Computed values

Experimentally, GaAl2N3 (alloy, P63mc) has a band gap of 4.87 eV (film, optical transmittance and reflectance). HSE06@PBE gives GaAl2N3 [Cm] (+1% biaxial strain in the (001) plane) a calculated direct band gap of 4.329 eV.